Task: estimate the MACE-MPA-0 (machine-learned potential) result for CaLa2Ga3 in P4/mmm.
Answer: E_f -0.54 eV atom⁻¹

Task: estimate the MACE-MPA-0 (machine-learned potential) result for Hf2Au3Rh in P4mm, tetragonal.
Answer: E_f -0.68 eV atom⁻¹

Task: estimate the AM05 result for Pt3Pd in I4/mmm, tetragonal (biaxial ε∥ = -1.5%, (001) plane).
Answer: density of states N(E) averaged over approximately EF ± 0.2 eV 1.780 states/eV per atom, mean carrier speed at the Fermi energy 3.358 10⁵ m/s, E_strained − E_unstrained 5.482 meV/atom and average in-plane stress (σxx + σyy)/2 (tensile > 0) -4.207 GPa

Task: estimate the DFT-HSE06 result for ZrMoSe3Te in P3m1, trigonal (biaxial ε∥ = +0.5%, (0001) plane).
Answer: density of states N(E) averaged over approximately EF ± 0.2 eV 0.224 states/eV per atom

Task: estimate the optB88-vdW result for ZnGe in Cm, monoclinic.
Answer: density of states N(E) averaged over approximately EF ± 0.2 eV 0.466 states/eV per atom

Task: estimate the DFT (LDA) result for La3Y3Bi3Te2Se in Cm, monoclinic (at p = 1 GPa).
Answer: density of states N(E) averaged over approximately EF ± 0.4 eV 0.494 states/eV per atom

Q: What does PET-OMat-S (machine-learned potential) give for CaCoS2O8 in C2/m, monoclinic?
A: The average volume per atom is 12.9 A^3/atom.

Task: estimate the mBEEF result for CsGaCdBr6 in P312.
Answer: E_f -1.23 eV atom⁻¹

Q: What does PET-MAD-S 1.6 (machine-learned potential) give for CaZn2SiGe in Cmcm?
A: The E_f is -0.36 eV atom⁻¹.

Q: What does GFN1-xTB (tight binding) give for Si5CGe4 in I-4m2, tetragonal?
A: The frequency of the lowest Γ-point optical mode (negative values denote imaginary frequencies) is 68.83 1/cm.

Task: estimate the HISS result for Cu3Au-type TaIr3 (at p = 8 GPa).
Answer: average volume per atom 14.2 A^3/atom
In experiments on TaIr3 (Pm-3m) at ambient pressure, the volume is 14.67 Å³/atom (diffraction).

Task: estimate the DFT-r2SCAN result for Mg5S3SeTe in Imm2, orthorhombic (at p = 0.5 GPa).
Answer: εs 6.7

Q: What does DFT-r2SCAN give for SnHfO3 in R3m, rhombohedral (biaxial ε∥ = -3%, (0001) plane)?
A: The frequency of the lowest Γ-point optical mode (negative values denote imaginary frequencies) is 140.6 1/cm, the direction-averaged optical dielectric constant is 5.250, the directionally averaged long-wavelength refractive index is 2.291 and the birefringence Δn (ne − no) is -0.067.

Task: estimate the r²SCAN+D3(BJ) result for Zr3S4Te2 in P3m1, trigonal ((0001) plane strained biaxially by -3%, remaining dimensions unchanged).
Answer: frequency of the lowest Γ-point optical mode (negative values denote imaginary frequencies) 23.61 1/cm

Q: What does DFT-r2SCAN give for V2B3 in Cmcm, orthorhombic (biaxial ε∥ = +1%, (001) plane)?
A: The frequency of the lowest Γ-point optical mode (negative values denote imaginary frequencies) is 186.1 1/cm.

Q: What does DFT-HSE06 give for NbFe2In in Fm-3m, cubic (biaxial ε∥ = +2%, (110) plane)?
A: The density is 9.236 g/cc, the mean distance to the closest neighbouring atom is 2.621 Å, the shortest Nb–neighbor distance in the first coordination shell is 2.618 Å, the largest Nb–ligand distance in the first coordination shell is 2.687 Å and the strain component in the direction normal to (110) is -1.189 %.

Task: estimate the DFT-HSE06 result for SrPdMnSiGe in C2, monoclinic.
Answer: calculated electronic band gap 0.00 eV

Task: estimate the r²SCAN+D4 result for Te2O3F2 in P-1, triclinic (biaxial ε∥ = +1%, (001) plane).
Answer: E_strained − E_unstrained 0.623 meV/atom and average in-plane stress (σxx + σyy)/2 (tensile > 0) 0.672 GPa

Task: estimate the HSE06+D3(BJ) result for AsH in Ama2, orthorhombic.
Answer: average volume per atom 15.2 A^3/atom

Task: estimate the rSCAN result for Al3PAsSb in Imm2, orthorhombic (remark: doubtful: it includes the strain energy of another functional's geometry).
Answer: E_f -0.51 eV atom⁻¹

Q: What does SevenNet-l3i5 (machine-learned potential) give for MgRh2PtB in P4/mmm, tetragonal?
A: The Voigt–Reuss–Hill shear modulus is 45.05 GPa, the isotropic Young's modulus in the Voigt–Reuss–Hill (VRH) scheme is 125.2 GPa, the second-order elastic constant C11 is 302.6 GPa, the second-order elastic constant C12 is 121.4 GPa, the second-order elastic constant C13 is 116.3 GPa and the second-order elastic constant C33 is 387.7 GPa.

Q: What does WC give for ScPdCuGe2 in I-4m2, tetragonal ((001) plane strained biaxially by -3.6%, remaining dimensions unchanged)?
A: The calculated electronic band gap is 0.00 eV.

Q: What does optB88-vdW give for LiCuAl2Te4 in I-4?
A: The average volume per atom is 29.1 A^3/atom.

Task: estimate the PET-OMAD-S (machine-learned potential) result for Ga2AlB3N2P4 in Cm, monoclinic (biaxial ε∥ = +1.5%, (001) plane).
Answer: E_strained − E_unstrained 4.403 meV/atom and average in-plane stress (σxx + σyy)/2 (tensile > 0) 3.599 GPa